Compound  Symmetry  Method  Result  measured
Ba<sub>4</sub>Au<sub>7</sub>SbF<sub>32</sub>  P1, No. 1  HSE06  theoretical direct band gap 3.79 eV; theoretical band gap with SOC 3.88 eV  -
LaCoO3  C2/c  HSE06  theoretical direct band gap 2.61 eV; density ρ 7.21 g/cm³; formation energy with respect to competing phases 2 meV per atom  LaCoO3 (perovskite, R-3c): density 7.3 g/cm³ (from unit-cell volume); LaCoO3 (rhombohedral distorted perovskite, R-3c): band gap 0.6 eV